According to MS0, GeTiV in Ima2, #46 (remark: doubtful: it includes the strain energy of another functional's geometry) has a formation energy of -0.4 eV/atom.

According to DFT-r2SCAN, AuGaSe2 in P4_2/m, #84 has a formation energy of -0.4 eV/atom.

According to WC, alpha-GeTe (+1% [1-100] uniaxial strain) has a strain energy of 0.611 meV/atom and a σ (uniaxial, tension positive) of 0.736 GPa.

According to PET-OMAD-S (machine-learned potential), ordered Ta0.5Nb0.5Au4 in Cmmm, #65 has a lowest optical phonon frequency at Γ (imaginary shown as negative) of 52.06 cm-1.

According to r2SCAN+rVV10, BFe in Cmcm, #63 (+2.4% equibiaxial strain in (001)) has a DOS near E_F (about ±0.2 eV) of 0.480 states/eV per atom, an average Fermi velocity of 3.671 10⁵ m/s, a spin polarisation in the vicinity of the Fermi level of -48.59 %, a largest local spin magnetic moment μ_spin of 2.119 μ_B, a strain energy of 14.58 meV/atom and an average of the two in-plane principal stresses (tension taken as positive) of 11.53 GPa. In the lab, unstrained BFe (Pnma) shows an ordered moment of 1.1 μB (for Fe, 4 K, magnetisation).

According to BEEF-vdW, CaYPt2 in C2 has a volume per atom of 23 Å3/atom.

According to DFT-PBEsol, BeMg3STe3 in Cm, #8 has an incompressibility of 46 GPa.

At the r2SCAN+D3(BJ) level, BGaP2 in R3m, #160 (+1.5% [1-100] uniaxial strain) shows a strain energy of 2.157 meV/atom and a σ (uniaxial, tension positive) of 2.959 GPa.

At the B1WC level, LaCuOTe in P4/nmm shows a calculated band gap of 2.3 eV. Experimentally, it has a band gap of 2.4 eV (powder, optical measurement).

At the PBEsol+D3 level, Mg2SSe in P-4m2 shows a calculated min. direct gap of 2.574 eV.

At the AM05 level, Ca4CuO6Zn in C2/m, #12 shows a calculated band gap of 0.2 eV.

At the vdW-DF3-opt2 level, HfPt2Se6 in R-3, #148 shows a hole effective mass m_h* harmonically averaged over directions of 0.616 m₀.

At the MN15-L level, AsKLi6O6 in R-3m, #166 shows a hole effective mass m_h* harmonically averaged over directions of 1.728 m₀.

According to DFT-PBEsol, LiTlZrF6 in P312 (+3% biaxial strain in the (0001) plane) has a volume per atom of 18 Å3/atom.

According to DFT-r2SCAN, Rb4TlBr5 in I4 has a mean electronic dielectric constant ε_∞ of 2.740, a static refractive index n(0) averaged over directions of 1.655 and a refractive index difference n_e − n_o of 0.018.

According to PET-OMat-S (machine-learned potential), GaMo6Sb in Pm-3, #200 has a volume per atom of 16 Å3/atom.

At the DFT-HSE06 level, HfNi5 in F-43m shows a calculated band gap of 0.0 eV.

At the HISS level, TiSi5C6 in P3m1 shows a calculated band gap of 1.9 eV.

At the DFT-HSE06 level, HfTiZn2 in Fm-3m shows a lowest optical phonon frequency at Γ (imaginary shown as negative) of 174.3 cm-1.

According to PBE0-1/3, monoclinic HfO2 in P2_1/c, #14 (+3.38% shear, axes [001] and [010]) has a calculated min. direct gap of 7.269 eV. Measurements on unstrained HfO2 (monoclinic, P21/c) find a smallest direct gap of 5.61 eV (powder, 300 K, diffuse reflectance).

At the DFT-r2SCAN level, AsSc2Se in C2/m, #12 shows an a-axis lattice constant of 5.471 Å, a unit-cell parameter b of 5.456 Å, a c lattice constant of 5.460 Å, a theoretical density of 4.968 g/cm^3, an average nearest-neighbor distance of 2.728 Å and an average distance from As to its 6 nearest neighbors of 2.731 Å.

At the Hartree-Fock level, AlBa2NbO6 in Fm-3m, #225 shows a calculated min. direct gap of 13.11 eV.

According to rVV10, Nb8TeS3 in I4mm has a formation energy of -0.6 eV/atom.

At the PET-OMAD-S (machine-learned potential) level, CoSi in C2/m, #12 shows a G_Hill of 51.45 GPa, a VRH-averaged elastic modulus E of 141.7 GPa, a ν_H of 0.377, a v_L (polycrystal) of 6.555 km s⁻¹, an aggregate shear-wave velocity V_S of 2.911 km s⁻¹ and a Debye temperature from elastic wave velocities of 428.4 K. In the lab, CoSi (P213) shows a Debye temperature of 510 K (calorimetric).

According to DFT-PBEsol, Fe7Ga in I4/mmm, #139 has a total magnetic moment per atom of 1.9 μ_B/atom.

According to N12, La4Se3S3 in Pmc21 has a conduction-band effective mass of 0.54 m₀.

According to GFN1-xTB (tight binding), Bi3InSe3Te3 in R3m (remark: without LO-TO splitting) has a top zone-centre optical mode of 225 cm-1.

According to DFT-PBEsol, Ga3Al2BP6 in P3m1 (remark: without LO-TO splitting) has a top zone-centre optical mode of 717 cm-1.

At the PBEsol+D3(BJ) level, Cd3Hg3Se2Te4 in C222, #21 shows a highest zone-center phonon frequency of the computed cell of 196.6 cm-1.

According to DFT-HSE06, AgO3Se in P2_1/m, #11 has an a-axis lattice constant of 5.417 Å, a unit-cell parameter b of 7.014 Å, a c lattice constant of 6.819 Å, a theoretical density of 6.151 g/cm^3, an average nearest-neighbor distance of 1.848 Å and a conventional unit cell angle β of 101.8 deg.

According to r2SCAN+rVV10, AlBiSe3 in R3m, #160 has a calculated band gap of 0.9 eV.

At the r2SCAN-L level, Cs2Ag2Cd2Te3Se in C2 shows a volume per atom of 33 Å3/atom.